trigonal CrMoP2 (P-3m1, no. 164) (3/3 SL) was studied in HSEsol, where its cell volume per atom equals 12.7 Å³/atom. orthorhombic Rh5Sn (Cmmm, no. 65) was studied in r2SCAN meta-GGA, where its cell volume per atom equals 14.7 Å³/atom. monoclinic MoNbS8TaZr (Cm, no. 8) (1/1 SL) was studied in rev-vdW-DF2, where its cell volume per atom equals 19.6 Å³/atom. tetragonal AgTa3 (P4/mmm, no. 123) was studied in r2SCAN meta-GGA, where its cell volume per atom equals 17.9 Å³/atom. L12 MnNi3 was studied in DFT-LDA, where its cell volume per atom equals 10.3 Å³/atom. In experiments on MnNi3 (Pm-3m), the volume is 11.60 Å³/atom (diffraction). orthorhombic Ge3SiTaZr (Pmm2, no. 25) (1/1 SL) was studied in HISS, where its cell volume per atom equals 16.4 Å³/atom. VCrW6 (Pmmn) (2 + 2 superlattice) was studied in SevenNet-0 (machine-learned potential), where its cell volume per atom equals 15.4 Å³/atom. tetragonal GeSi2Sn (P-4m2, no. 115) (3/3 SL) was studied in MACE-MPA-0 (machine-learned potential), where its cell volume per atom equals 24.5 Å³/atom.